DFT results

MACE-MPA-0 (machine-learned potential) predicts that NiPtRu2 [Cmmm] has a Hill shear modulus of 134.3 GPa, a Hill-averaged Young's modulus of 347.4 GPa, a Poisson's ratio (Voigt–Reuss–Hill average) of 0.293, a longitudinal acoustic velocity (polycrystalline average) of 5.768 km s⁻¹, a shear sound speed (polycrystalline) of 3.120 km s⁻¹ and an elastic Debye temperature θ_D of 433.1 K. SevenNet-0 (machine-learned potential) predicts that Hf2GeAs3 [P-4m2] has a Hill shear modulus of 28.44 GPa, a Hill-averaged Young's modulus of 79.05 GPa, a C11 of 178.5 GPa, a C12 of 116.7 GPa, a C13 of 83.95 GPa and a C33 of 158.2 GPa. DFT (LDA) predicts that TlGa4AlSb6 [P3m1] has a Hill shear modulus of 27.85 GPa, a Hill-averaged Young's modulus of 70.93 GPa, a C11 of 92.33 GPa, a C12 of 34.20 GPa, a C13 of 29.08 GPa and a C33 of 100.7 GPa. DFT (PBEsol) predicts that Mg5S3Se2 [I-4m2] has a Hill shear modulus of 16.66 GPa, a Hill-averaged Young's modulus of 45.27 GPa, a C11 of 82.08 GPa, a C12 of 31.52 GPa and a C13 of 47.47 GPa. DFT (PBEsol) gives PdHf2 [I4/mmm] a Hill shear modulus of 61.76 GPa, a Hill-averaged Young's modulus of 162.9 GPa, a C11 of 239.1 GPa, a C12 of 101.2 GPa, a C13 of 125.5 GPa and a C33 of 175.9 GPa. PET-OMat-S (machine-learned potential) gives Zn7S2Se2Te3 [R3m] a Hill shear modulus of 24.90 GPa, a Hill-averaged Young's modulus of 64.22 GPa, a C11 of 88.90 GPa, a C12 of 32.96 GPa, a C13 of 28.77 GPa and a C33 of 99.36 GPa. PET-OMAD-S (machine-learned potential) predicts that Sn2AgPd2 [P-3m1] has a Hill shear modulus of 24.33 GPa, a Hill-averaged Young's modulus of 67.71 GPa, a C11 of 130.0 GPa, a C12 of 96.92 GPa, a C13 of 71.91 GPa and a C33 of 201.9 GPa. PET-OMAD-S (machine-learned potential) gives Al2W5TiC4 [P3m1] a Hill shear modulus of 100.8 GPa, a Hill-averaged Young's modulus of 262.1 GPa, a C11 of 320.3 GPa, a C12 of 144.5 GPa, a C13 of 175.3 GPa and a C33 of 350.6 GPa. PET-MAD-S 1.6 (machine-learned potential) gives Zn4Be2S2Te3Se [C2] a Hill shear modulus of 34.53 GPa, a Hill-averaged Young's modulus of 87.23 GPa, a max. Γ phonon freq. (computed cell) of 497.5 cm^-1, a formation energy referenced to the Imm2 phases of BeZn2SSe2 and BeZn2STe2 of 6.756 meV atom⁻¹, a Poisson's ratio (Voigt–Reuss–Hill average) of 0.263 and a longitudinal acoustic velocity (polycrystalline average) of 4.644 km s⁻¹. SevenNet-0 (machine-learned potential) gives Cu2WV [Cmmm] a Hill shear modulus of 32.74 GPa, a Hill-averaged Young's modulus of 92.69 GPa, a Poisson's ratio (Voigt–Reuss–Hill average) of 0.416, a longitudinal acoustic velocity (polycrystalline average) of 4.471 km s⁻¹, a shear sound speed (polycrystalline) of 1.698 km s⁻¹ and an elastic Debye temperature θ_D of 242.5 K. DFT (PBEsol) predicts that RbCl [R3m] has a Hill shear modulus of 7.72 GPa, a Hill-averaged Young's modulus of 20.02 GPa, an energy relative to the rock-salt phase of 23.60 meV atom⁻¹, a Poisson's ratio (Voigt–Reuss–Hill average) of 0.296 and a longitudinal acoustic velocity (polycrystalline average) of 3.047 km s⁻¹. Experimentally, RbCl (Fm-3m) has a shear modulus of 7.63 GPa and a longitudinal speed of sound of 3.077 km/s (isotropic speed). Experimentally, RbCl (NaCl structure, Fm-3m) has a Poisson's ratio of 0.298 (polycrystal, 298 K, Voigt-Reuss-Hill average of single-crystal constants, from single-crystal elastic constants). Experimentally, RbCl (cubic, Fm-3m) has a Young's modulus of 21 GPa (polycrystal, 293 K). PET-OMAD-S (machine-learned potential) gives ZnRuNbHf [I4/mmm] a Hill shear modulus of 47.83 GPa, a Hill-averaged Young's modulus of 130.5 GPa, a max. Γ phonon freq. (computed cell) of 226.9 cm^-1, a formation energy referenced to the P4/mmm phases of Hf2RuZn and Nb2RuZn of 40.64 meV atom⁻¹, a Poisson's ratio (Voigt–Reuss–Hill average) of 0.365 and a longitudinal acoustic velocity (polycrystalline average) of 4.481 km s⁻¹. DFT (PBEsol) predicts that Ni2In-type CaH2 (started as P63/mmc) has a Hill shear modulus of 36.58 GPa, a Hill-averaged Young's modulus of 89.23 GPa, an E − E(Pnma) of 43.15 meV atom⁻¹, a Poisson's ratio (Voigt–Reuss–Hill average) of 0.220 and a longitudinal acoustic velocity (polycrystalline average) of 6.841 km s⁻¹. DFT (PBEsol) gives GaScZnSe2STe [P1] a Hill shear modulus of 10.13 GPa, a Hill-averaged Young's modulus of 27.16 GPa, a max. Γ phonon freq. (computed cell) of 338.9 cm^-1, a formation energy referenced to the P1 phases of ZnScGaSe3Te and ZnScGaS3Te of 4.050 meV atom⁻¹, a Poisson's ratio (Voigt–Reuss–Hill average) of 0.340 and a longitudinal acoustic velocity (polycrystalline average) of 3.058 km s⁻¹. PET-MAD-S 1.6 (machine-learned potential) gives K4Ca2Cd2Bi3Sb [Fmm2] a Hill shear modulus of 13.07 GPa, a Hill-averaged Young's modulus of 32.14 GPa, a max. Γ phonon freq. (computed cell) of 201.1 cm^-1, a formation energy referenced to the P-4m2 phases of K2CaCdSb2 and K2CaCdBi2 of -1.234 meV atom⁻¹, a Poisson's ratio (Voigt–Reuss–Hill average) of 0.230 and a longitudinal acoustic velocity (polycrystalline average) of 2.831 km s⁻¹. MACE-MPA-0 (machine-learned potential) gives In3PtLa [I4mm] a Hill shear modulus of 21.00 GPa, a Hill-averaged Young's modulus of 57.20 GPa, a C11 of 89.36 GPa, a C12 of 55.41 GPa, a C13 of 61.35 GPa and a C33 of 88.15 GPa. PET-OMat-S (machine-learned potential) gives Ag2CdSnS2Se2 [C2] a Hill shear modulus of 14.73 GPa, a Hill-averaged Young's modulus of 39.96 GPa, a Poisson's ratio (Voigt–Reuss–Hill average) of 0.357, a longitudinal acoustic velocity (polycrystalline average) of 3.582 km s⁻¹, a shear sound speed (polycrystalline) of 1.691 km s⁻¹ and an elastic Debye temperature θ_D of 188.9 K. PET-OMat-S (machine-learned potential) predicts that InGa4As5 [R3m] has a Hill shear modulus of 33.43 GPa, a Hill-averaged Young's modulus of 83.61 GPa, a C11 of 104.6 GPa, a C12 of 33.18 GPa, a C13 of 27.69 GPa and a C33 of 116.4 GPa. PET-OMAD-S (machine-learned potential) predicts that Sc3YS4 [Pm-3m] has a Hill shear modulus of 51.94 GPa, a Hill-averaged Young's modulus of 133.6 GPa, a max. Γ phonon freq. (computed cell) of 377.0 cm^-1, a formation energy referenced to the Fm-3m phases of YS and ScS of 32.54 meV atom⁻¹, a Poisson's ratio (Voigt–Reuss–Hill average) of 0.286 and a longitudinal acoustic velocity (polycrystalline average) of 6.535 km s⁻¹. PET-MAD-S 1.6 (machine-learned potential) predicts that V3Mo3Al2C4 [P3m1] has a Hill shear modulus of 139.2 GPa, a Hill-averaged Young's modulus of 337.8 GPa, a C11 of 372.0 GPa, a C12 of 99.34 GPa, a C13 of 107.7 GPa and a C33 of 392.2 GPa. DFT (PBEsol) gives Al2InP2Sb [Imm2] a Hill shear modulus of 34.28 GPa, a Hill-averaged Young's modulus of 87.99 GPa, a Poisson's ratio (Voigt–Reuss–Hill average) of 0.283, an empirically estimated Vickers hardness of 5.176 GPa and a longitudinal acoustic velocity (polycrystalline average) of 5.336 km s⁻¹. PET-OMAD-S (machine-learned potential) predicts that Al3Ga2As5 [Imm2] has a Hill shear modulus of 36.59 GPa, a Hill-averaged Young's modulus of 92.60 GPa, a Poisson's ratio (Voigt–Reuss–Hill average) of 0.265, an empirically estimated Vickers hardness of 5.525 GPa, a longitudinal acoustic velocity (polycrystalline average) of 5.147 km s⁻¹ and a shear sound speed (polycrystalline) of 2.908 km s⁻¹. SevenNet-0 (machine-learned potential) gives Sc4Se4TeS [C2/m] a Hill shear modulus of 22.90 GPa, a Hill-averaged Young's modulus of 57.61 GPa, a max. Γ phonon freq. (computed cell) of 243.9 cm^-1, a formation energy referenced to the Immm phases of Sc2Se2Te and Sc2Se2S of 20.52 meV atom⁻¹, a Poisson's ratio (Voigt–Reuss–Hill average) of 0.258 and a longitudinal acoustic velocity (polycrystalline average) of 4.044 km s⁻¹. PET-OMAD-S (machine-learned potential) gives MgSO4 [Pmn21] a Hill shear modulus of 45.84 GPa, a Hill-averaged Young's modulus of 114.7 GPa, an E − E(Cmcm) of 29.62 meV atom⁻¹, a Poisson's ratio (Voigt–Reuss–Hill average) of 0.251, a longitudinal acoustic velocity (polycrystalline average) of 6.671 km s⁻¹ and a shear sound speed (polycrystalline) of 3.848 km s⁻¹.